Calculated properties

According to DFT-HSE06, BSe in P63/mmc has a calculated bandgap energy of 0.0 eV.

In the lab, Ba2BiNbO6 (double perovskite, R-3) shows a band gap of 2.8 eV (film, 300 K, UV-vis-NIR absorption). According to HISS, Ba₂BiNbO₆ in R-3, No. 148 (biaxially strained by -2% in the (0001) plane) has a calculated bandgap energy of 3.6 eV.

At the rVV10 level, C₅H₃ClN₂O₂ in P1, No. 1 (at a pressure of 2 GPa) shows a calculated bandgap energy of 2.2 eV.

According to GW (G₀W₀@HSE06), NaScGeO₄ in I-4, No. 82 has a calculated bandgap energy of 7.0 eV.

According to rSCAN, Na2LiIrBr6 in P-3m1 has a calculated bandgap energy of 2.0 eV.

At the OFR2 level, VSnS2Se2 in P-3m1 (+2% biaxial strain in the (0001) plane) shows a calculated bandgap energy of 0.0 eV.

According to DFT (LDA), InSbS₄ in P2/m, No. 10 (-0.5% uniaxial strain parallel to [010]) has a calculated bandgap energy of 0.3 eV.

At the r²SCANh level, GaBrI2 in P-1 (at 4 GPa) shows a calculated bandgap energy of 2.4 eV.

At the DFT-r2SCAN level, AuGeAs₂ in C2/m, No. 12 shows a calculated bandgap energy of 0.0 eV.

According to DFT (LDA), BeZn2SeTeS in Cm has a calculated bandgap energy of 1.2 eV.

At the HSE12s level, MoGaO₃ in P2₁/m, No. 11 (remark: not the ground state) shows a calculated bandgap energy of 2.2 eV.

According to DFT-HSE06, BaTiN2 in P4/nmm has a calculated bandgap energy of 1.7 eV.

According to N12-SX, MgHfSe₃ in R-3, No. 148 has a calculated bandgap energy of 2.1 eV.

At the SCAN0 level, MgZn₃SSe₃ in Pmm2, No. 25 shows a calculated bandgap energy of 3.8 eV.

According to sX-LDA, Mg₂In₂O₅ in R3m, No. 160 has a calculated bandgap energy of 2.6 eV.

At the optB88-vdW level, Cs3AgTe in P63/m shows a calculated bandgap energy of 0.0 eV.

At the PBEsol+DMFT level, SiPdGe in P-62m shows a calculated bandgap energy of 0.0 eV.

According to DFT-PBEsol, Rb2HfClBr5 in I4mm has a calculated bandgap energy of 3.1 eV.

At the DFT-HSE06 level, Li2Tl2STe3 in C2 shows a calculated bandgap energy of 1.3 eV.

According to DFT-HSE06, LaZnGe3 in I-4m2 has a calculated bandgap energy of 0.0 eV.

At the DFT (LDA) level, MgIr₃ in Imm2, No. 44 (biaxially strained by -1.5% in the (001) plane) shows a calculated bandgap energy of 0.0 eV.

According to DFT-HSE06, Hf₂PdGa in Fm-3m, No. 225 has a calculated bandgap energy of 0.0 eV.

According to GW (G₀W₀@r²SCAN), Pb₂AlTaO₆ in Fm-3m, No. 225 has a calculated bandgap energy of 3.5 eV.

At the B1WC level, SrMg₂AsP in P-3m1, No. 164 ((2,2) superlattice) shows a calculated bandgap energy of 2.0 eV.